First-principles data

monoclinic TlMoCl<sub>4</sub> in C2/c | r2SCAN+rVV10 | theoretical minimum direct energy gap: 2.08 eV
Ruddlesden-Popper Sr2TiO4 in I4/mmm | r2SCANh | theoretical minimum direct energy gap: 3.47 eV | mass density: 5.05 g/cm3 | ΔE vs. competing phases: -11 meV/atom [experimental value: density 4.7 g/cm³]
cubic Rb2GeF6 in Fm-3m | HSE06 | theoretical minimum direct energy gap: 8.64 eV | mass density: 3.64 g/cm3 | ΔE vs. competing phases: -66 meV/atom
TlFeO2 in Ima2 | r2SCAN+U | theoretical minimum direct energy gap: 2.83 eV
cubic Fr<sub>2</sub>NaAcCl<sub>6</sub> in Fm-3m | HSE06 | theoretical minimum direct energy gap: 6.13 eV | mass density: 4.17 g/cm3 | ΔE vs. competing phases: -15 meV/atom
Cs2ZnSiO4 in Imm2 | r2SCANh | theoretical minimum direct energy gap: 4.97 eV | mass density: 4.12 g/cm3 | ΔE vs. competing phases: 75 meV/atom
cubic HfSnF<sub>6</sub> in Fm-3m | r2SCAN | theoretical minimum direct energy gap: 4.93 eV
monoclinic CaY<sub>2</sub>Te<sub>2</sub>Se<sub>2</sub> in P2/m | HSEsol | theoretical minimum direct energy gap: 1.61 eV | theoretical E<sub>g</sub> (with SOC): 1.36 eV | mass density: 4.87 g/cm3 | ΔE vs. competing phases: 24 meV/atom
CsAg3O2 in P-3m1 | HSE06 | theoretical minimum direct energy gap: 2.82 eV
Rb2BaAs2 in P63/mmc | HSE06 | theoretical minimum direct energy gap: 0.55 eV | mass density: 3.66 g/cm3
vacancy-ordered double perovskite cesium hexachlorotitanate | HSE06 | theoretical minimum direct energy gap: 3.63 eV
Rb2MgBr4 in I4/mmm | HSE06 | theoretical minimum direct energy gap: 5.18 eV
orthorhombic CaFeOSe in Pnma | r2SCAN | theoretical minimum direct energy gap: 1.35 eV [experimental value: CaFeOSe (polar orthorhombic layered polymorph (Cmc21)): band gap 2.11 eV (powder, diffuse reflectance UV-visible spectroscopy)]
tetragonal KCaBi in P4/nmm | HSE06 | theoretical minimum direct energy gap: 1.64 eV
orthorhombic NaLuHf2O6 in Pmn21 | HSE06 | theoretical minimum direct energy gap: 6.53 eV
tetragonal Cu<sub>2</sub>FeSiSe<sub>4</sub> in I-42m | r2SCAN | theoretical minimum direct energy gap: 0.84 eV